First-principles data

[r2SCAN+D3(BJ)] ordered Cd0.5Hg0.5Se (P-4m2): volume per atom = 28.8 Å³ per atom
[DFT (PBE)] SnSi (I-4m2): volume per atom = 21.8 Å³ per atom
[WC] Sr2Pt3O8 (R-3m): volume per atom = 14.3 Å³ per atom
[PET-OMAD-S (machine-learned potential)] CdI2-type palladium ditelluride: volume per atom = 23.8 Å³ per atom [experiment: volume = 23.90 Å³/atom (113 K, diffraction)]
[DFT (PBE)] ordered Zr0.6Ti0.4N (C2/m): volume per atom = 11.2 Å³ per atom
[MEAM (force field)] CoPt (C2/m): volume per atom = 13.5 Å³ per atom [experiment: CoPt (P4/mmm): volume = 13.34 Å³/atom (diffraction)]
[r2SCAN meta-GGA] WCrSi4 (C2/m): volume per atom = 12.6 Å³ per atom
[DFT (PBEsol)] LiC (Immm): volume per atom = 11.6 Å³ per atom [experiment: volume = 11.99 Å³/atom (diffraction)]